DFT results

We ran AM05+SOC on CsCl-type ScRu (+3% uniaxial strain along [110]) and found that its computed band gap is 0.00 eV.
We ran HSE06 on CaSrHf₂O₆ [P4/mmm, tetragonal] (at 12 GPa) and found that its computed band gap is 5.45 eV.
When TiSi₃O₈ [C2, monoclinic] is calculated with PBE, the computed band gap is 4.34 eV.
When SnSi₅ [P3m1, trigonal] is calculated with mBJ, the computed band gap is 0.59 eV.
When Na₂CdPbO₄ [I-4m2, tetragonal] (at 3 GPa) is calculated with HSE03, the computed band gap is 1.46 eV.
We ran HSE06+D3(BJ)-ATM on Ca₂In₂O₅ [Ima2, orthorhombic] and found that its computed band gap is 2.26 eV.
When Hf2Ti3N5 [C2/m] (-1.6% biaxial strain in the (001) plane) is calculated with WC, the computed band gap is 0.00 eV.
We ran HSE06@PBE on ordered GeS₀.₂₅Se₀.₇₅ [Pm, monoclinic] (-0.75% uniaxial strain along [010]) (remark: doubtful: the step to a band edge, which was taken from another method's bands, may not hold here) and found that its computed band gap is 1.28 eV. Experiment gives GeS0.25Se0.75 (alloy, Pnma) a band gap of 1.27 eV (nanostructure, diffuse reflectance).
When PdAuAgIn [F-43m, cubic] is calculated with LDA, the computed band gap is 0.00 eV.
We ran HSE06@PBE on hexagonal BN and found that its computed band gap is 4.81 eV. When it is measured, the band gap is 6.08 eV (hexagonal layered, two-photon excitation spectroscopy).
We ran PBE on HfTaWN₃ [Imm2, orthorhombic] and found that its computed band gap is 0.00 eV.
We ran LDA on Cd₂Os₂O₇ [Fd-3m, cubic] and found that its computed band gap is 0.00 eV. In the lab, it shows a band gap of 0.08 eV (pyrochlore, resistivity).